DFT results

Crystal	Symmetry	System	Theory	Remark	Result	experimental value
BaSc2S3	P-3m1	-	hybrid DFT (HSE06)	-	density of states N(E) averaged over approximately E_F ± 0.4 eV 0.376 states/eV per atom	-
Nb6WPd	I4/mmm	Mo substituting for Nb (next to 12 Nb, 1 Pd and 1 W), 1 in 24	r2SCAN+SOC	-	density of states N(E) averaged over approximately E_F ± 0.4 eV 0.809 states/eV per atom	-
Ti2C	I41/amd	Sb substituting for Ti, 1 in 16	DFT (r2SCAN)	-	substitution energy 3.24 eV	-
tetragonal B2CrTa2	P4/mbm	manganese atom occupying a chromium lattice site, substitution level 1/6	rMS-RPBEl	-	density of states N(E) averaged over approximately E_F ± 0.4 eV 0.275 states/eV per atom	-
trigonal Rh2Ru (11-20)	P-3m1	6.7 Å thick	MS-PBEl	doubtful: it includes the strain energy of another functional's geometry	surface formation energy 2.83 J m-2	-
trigonal Mo2S7TeTi2	P3m1	-	HSE06+D3(BJ)	-	density of states N(E) averaged over approximately E_F ± 0.4 eV 0.208 states/eV per atom; spin polarisation in the vicinity of the Fermi level 31.19 %; max. atomic spin moment m_s 0.497 μB	-
rhombohedral O6PbSr2Zr	R3	-	SevenNet-l3i5 (machine-learned potential)	-	ΔH_f -2.48 eV/atom	-
orthorhombic GeMgN2	-	palladium atom occupying a germanium lattice site, substitution level 1/8	DFT-LDA	doubtful: it includes the strain energy of another functional's geometry	substitution energy 5.60 eV	-
orthorhombic ordered Si0.5Ge0.375Sn0.125	Pmm2	neutral antisite germanium on the tin sublattice, simulation box of 32 atoms	DFT (r2SCAN)	-	mean outward NN displacement Δr around the defect -0.134 Å; maximum host-atom displacement 0.134 Å	-
cubic BiSb3Y4	Pm-3m	-	DFT (r2SCAN)	-	a-axis lattice constant 6.239 Å	-
rhombohedral CSi4 (11-20)	R-3m	3.5 Å thick	vdW-DF3-opt2	doubtful	density of states N(E) averaged over approximately E_F ± 0.2 eV 0.251 states/eV per atom	-
tetragonal Al6BaPt	P4/mmm	-	DFT (r2SCAN)	-	density of states N(E) averaged over approximately E_F ± 0.4 eV 0.264 states/eV per atom	-
orthorhombic O6Pd3Zn	Cmmm	neutral palladium vacancy (6-fold site), 40-atom supercell, referenced to the pure elements	r2SCAN+D3(BJ)	-	formation energy E_f 5.99 eV	-
AuNiSbSn	-	(11-20)-oriented slab, thickness ≈ 10 Å, indices referred to the ordered cell	DFT-LDA	-	density of states N(E) averaged over approximately E_F ± 0.2 eV 0.532 states/eV per atom	-
trigonal Ba3Fe2LaO9	P-3m1	neutral barium vacancy (9-fold site), simulation box of 30 atoms	HISS	-	net μ_spin per cell 12 μB; max. atomic spin moment m_s 3.157 μB	-
monoclinic Mo2SSeTe2	Pm	neutral antisite sulfur on the molybdenum sublattice (next to 1 S, 1 Se and 4 Te), 36-atom supercell, referenced to the pure elements	r2SCAN+rVV10	-	formation energy E_f 4.43 eV	-
tetragonal MoZr5	P4/mmm	-	DFT (r2SCAN)	-	a-axis lattice constant 3.348 Å; lattice parameter c 11.67 Å; ρ_calc 7.007 g cm⁻³; mean nearest-neighbor separation 3.012 Å; minimum atomic pair distance r_min 2.852 Å	-
rhombohedral AgAl6	R-3m	lead atom occupying a silver lattice site, substitution level 1/4	optB88-vdW	-	density of states N(E) averaged over approximately E_F ± 0.4 eV 0.371 states/eV per atom	-
trigonal AuInNiSn	P3m1	neutral tin vacancy (site 3 of 3), 36-atom supercell, referenced to the pure elements	DFT (PBEsol)	doubtful	formation energy E_f 2.31 eV	-
Al7As4Sb3	Cm	neutral Sb-on-As antisite (site 1 of 4), 28-atom cell, from the pure elements	rSCAN	doubtful: it includes the strain energy of another functional's geometry	formation energy E_f 0.75 eV	-
orthorhombic Al2InN4Sc	Pmm2	neutral aluminum vacancy (site 1 of 2), 32-atom supercell, referenced to the pure elements	PET-OMAD-S (machine-learned potential)	-	formation energy E_f 7.66 eV	-
cubic Li2O	Fm-3m	tin atom occupying a lithium lattice site, substitution level 1/16	B3LYP	doubtful	theoretical largest spacing between adjacent energy levels near the Fermi level 1.323 eV	undoped Li2O (Fm-3m): band gap 8.0 eV
tetragonal In2La3Zn (110)	P4/mmm	10.6 Å thick	PET-OMat-S (machine-learned potential)	-	surface formation energy 0.65 J m-2	-
R-phase BiFeO3	-	platinum atom occupying a bismuth lattice site, substitution level 1/8	optB86b-vdW	-	theoretical largest spacing between adjacent energy levels near the Fermi level 0.531 eV; theoretical energy gap between occupied and unoccupied states 0.000 eV	-